Computed values

## 1T-PtTe2
DFT-r2SCAN results
density of states N(E) averaged over approximately E_F ± 0.4 eV: 0.370 states/eV per atom

## Bi2O2Te in I4/mmm
DFT-PBEsol results
density of states N(E) averaged over approximately E_F ± 0.4 eV: 0.074 states/eV per atom
highest Γ-point phonon frequency of the simulation cell: 438.8 1/cm

## C4Ge7Sn in P3m1, no. 156, ε = +1% along [11-20], all other strain components zero
DFT-r2SCAN results
density of states N(E) averaged over approximately E_F ± 0.4 eV: 0.137 states/eV per atom
E_strain: 0.942 meV/atom
longitudinal stress in uniaxial tension (+) or compression (−): 1.957 GPa

## Mg2NbPd3 in P4/mmm, no. 123
DFT (LDA) results
density of states N(E) averaged over approximately E_F ± 0.4 eV: 0.456 states/eV per atom

## Ir2AuZn3 in P4/mmm
optB88-vdW results
density of states N(E) averaged over approximately E_F ± 0.4 eV: 0.365 states/eV per atom

## TiCo2Sn in I4/mmm
BEEF-vdW results
density of states N(E) averaged over approximately E_F ± 0.4 eV: 0.421 states/eV per atom
spin polarization near the Fermi level: 32.02 %
largest local magnetic moment (spin contribution): 1.075 Bohr magnetons
observed: TiCo2Sn (Fm-3m): ordered moment = 1.03 μB (for Co, Moment per Co)

## GeSe3Zn in R-3, no. 148
rVV10 results
density of states N(E) averaged over approximately E_F ± 0.4 eV: 0.310 states/eV per atom

## Cd2Ru in I4/mcm, no. 140
r2SCAN+D3(BJ) results
density of states N(E) averaged over approximately E_F ± 0.4 eV: 0.589 states/eV per atom